DFT results

rigid-ion Morse (force field) gives monoclinic CoNiO₂ in P2/m (biaxial ε∥ = -2.4%, (001) plane) (remark: doubtful: it relaxed to a cell whose proportions differ from the given one's by over 8%) a cell volume per atom of 9 A^3/atom.

PET-OMat-S (machine-learned potential) predicts that monoclinic In₂Ag₃Sn₂ in C2/m (remark: doubtful) has a cell volume per atom of 23 A^3/atom.

PET-OMAD-S (machine-learned potential) gives HfO2 in P42/nmc a cell volume per atom of 11 A^3/atom. Experiment gives HfO2 (P21/c) a volume of 11.53 Å³/atom (diffraction).

PBE+D3(BJ) predicts that Se in P3121 has a cell volume per atom of 24 A^3/atom. Experimentally, it has a volume of 27.10 Å³/atom (diffraction).